Computed values

compound  symmetry  case  theory  calculated smallest direct gap [eV]  observed
RbLaS2  R-3m  -2.4% (10-10) biaxial strain  HSE06@PBE  3.698  -
SnI2  R-3m  on the lattice of PbI2  rVV10  1.605  SnI2 (layered 2H-PbI2 type (1T) monolayer, P-3m1): band gap 2.94 eV (monolayer, film, scanning tunnelling spectroscopy)